Simulation summary

At the r2SCAN level, AlGaO3 in R3c, no. 161 shows a volume of 9.0 Å³ per atom.
Measurements on TaO(PO4) (P21/c) find a volume of 14.08 Å³/atom (diffraction). At the r2SCAN level, tantalum oxide phosphate (TaO(PO4)) in P4_1, no. 76 shows a volume of 12.8 Å³ per atom.
In experiments on PbCaSr (Pnma), the volume is 35.84 Å³/atom (diffraction). According to r2SCAN, PbCaSr in Pnma, no. 62 has a volume of 35.7 Å³ per atom.
Measurements on TlInS2 (R-3m) find a volume of 23.39 Å³/atom (diffraction). At the r2SCAN level, thallium indium sulfide (TlInS2) in R-3m, no. 166 shows a volume of 24.2 Å³ per atom.
According to r2SCAN, In2Ca4N in Cmmm, no. 65 has a volume of 24.9 Å³ per atom.
At the r2SCAN+rVV10 level, CsScCdPo3 in Cmcm shows a volume of 37.1 Å³ per atom.
According to r2SCAN+rVV10, Bi2IrRhZr2 in I-42d, no. 122 has a volume of 21.9 Å³ per atom.
According to r2SCAN, NbLiK2O4 in I-4, no. 82 has a volume of 16.2 Å³ per atom.
Experimentally, ZrCl2 (R3m) has a volume of 21.33 Å³/atom (diffraction). At the HSE06+D3 level, 3R-zirconium(II) chloride in R3m, no. 160 shows a volume of 20.4 Å³ per atom.
At the r2SCAN level, PtCa2 in Pnma, no. 62 shows a volume of 26.0 Å³ per atom.
At the r2SCAN level, HgPtPd4Se in P4/mmm, no. 123 shows a volume of 16.6 Å³ per atom.
According to r2SCAN, CuBe2InTe4 in I-4 has a volume of 26.2 Å³ per atom.